Simulation summary

We ran r2SCAN meta-GGA on a (0 1 0)-oriented surface of orthorhombic Zn2TiSnN4 (space group Pmn21) and found that its ionization potential is 5.82 eV. When a (0 0 1)-oriented surface of orthorhombic BaMg2Bi2 (space group Pnma) is calculated with r2SCAN meta-GGA, the surface energy γ is 0.52 J/m^2. We ran r2SCAN meta-GGA on Lu2Ir5InB2 (space group P4/mbm) and found that its net spin moment is 0.00 Bohr magnetons per atom. When rhombohedral Rb4Hf4Ge3O16 (space group R3m) is calculated with r²SCANh (remark: without LO-TO splitting), the highest Γ-point phonon frequency is 856 1/cm. We ran r²SCAN+rVV10 on calcite-type InBO3 and found that its compression modulus is 179 GPa. Measurements on it find a bulk modulus of 158 GPa (synchrotron powder XRD in a diamond anvil cell at room temperature). When rhombohedral Ba2Hf7O16 (space group R-3) is calculated with r2SCAN meta-GGA, the compression modulus is 197 GPa. When tetragonal PdO (space group P42/mmc) is calculated with r2SCAN meta-GGA, the formation energy from the elements is -0.59 eV/atom. Experimentally, it has a formation enthalpy of -115.5 kJ/mol (tetragonal, 298 K). We ran r²SCAN's bands fitted to HSE06's (with spin-orbit coupling) on orthorhombic Sc2Au3Sb3 (space group Imm2) (temperature: 300, bands: hse06, carriers: holes, doping: 19) and found that its energy gap Eg of the band structure used, at the HSE06+SOC level is 0.22 eV. We ran r²SCAN+rVV10 on K2Cu2ThS4 (space group C2/m) and found that its calculated VBM–CBM gap is 1.23 eV. When it is measured, the band gap is 2.17 eV (optical measurement). We ran r²SCAN+U on CaCo2Sb2O8 (space group Cmce) and found that its mean atomic volume is 13.1 Å^3/atom. When a (1 0 -1)-oriented surface of monoclinic Cs2RbGaOS2 (space group P21/c) is calculated with r2SCAN meta-GGA, the surface energy γ is 0.25 J/m^2. We ran r2SCAN meta-GGA on orthorhombic Mg8TiSn7N16 (space group Pmc21) and found that its compression modulus is 136 GPa. We ran r2SCAN meta-GGA on Ba4Ru3O15 (space group Cmc21) and found that its formation energy from the elements is -1.72 eV/atom. When tetragonal CuAuAl2Te4 (space group I-4) (temperature: 600, bands: hse06, carriers: electrons, doping: 19) is calculated with phonons at Γ and the response to a field (r²SCAN), the static dielectric constant used in AMSET is 11.5 and the effective polar-optical-phonon (POP) energy is 22 meV. When tetragonal CuAlSi2As4 (space group I-42m) is calculated with r2SCAN meta-GGA, the elastic shear modulus is 49 GPa and the E is 123 GPa. When monoclinic Cs4RbSiBiAs2 (space group P21/m) is calculated with r2SCAN meta-GGA, the formation energy from the elements is -0.54 eV/atom. When rhombohedral Zn3BeS4 (space group R3m) is calculated with r2SCAN meta-GGA, the r2SCAN phonon thermal conductivity in the a direction at 300 K from Boltzmann transport theory is 19.30 W/(m·K), the component of the lattice thermal conductivity tensor along b at 300 K (DFT-r2SCAN, BTE) is 19.30 W/(m·K), the c-axis lattice thermal conductivity at 300 K from the Boltzmann transport equation with r2SCAN is 16.86 W/(m·K), the phonon MFP at 50% of cumulative κL at 300 K from the Boltzmann transport equation with r2SCAN is 157.8 nm, the direction-averaged phonon thermal conductivity of the isotopically pure crystal at 300 K from the Boltzmann transport equation with r2SCAN is 19.77 W/(m·K) and the τ_4ph⁻¹/τ_tot⁻¹ for heat-carrying modes (r2SCAN-BTE, T = 300 K) is 10.7 %. When rutile SnO2 (space group P42/mnm) is calculated with PBEsol, with HSE06's band energies, the weighted electron mobility μ(m*_DOS/me)^(3/2) is 43 cm2/V·s and the mobility of electrons along the unique axis c of a uniaxial crystal is 490 cm2/V·s. When orthorhombic LuScPd4Ag4 (space group Amm2) is calculated with DFT (PBEsol), the net spin moment is 0.00 Bohr magnetons per atom. When triclinic ordered Rb2Te1.5S1.5 (space group P1) is calculated with r²SCAN+rVV10, the compression modulus is 18 GPa. When D022 TiAl3 is calculated with r²SCAN, from the optical spectrum, the free-carrier plasma frequency ωp is 4.41 eV. When trigonal Sc2RhTa3O6F12 (space group P-3) is calculated with the Bethe-Salpeter equation (on r²SCAN's bands), the BSE binding energy of the lowest singlet exciton is 4.059 eV, the singlet–triplet energy gap ΔEST is 606.0 meV and the energy difference ΔE between the first non-dark singlet state and the lowest singlet state is 3958 meV. We ran perturbation theory (r²SCAN) on tetragonal AgZnAuSiTe4 (space group I-4) (temperature: 300, bands: hse06, carriers: electrons, doping: 19) and found that its ε_inf specified in the AMSET settings is 11.6. We ran B3LYP on tetragonal CaAu2O4 (space group I41/a) and found that its formation energy from the elements is -1.14 eV/atom.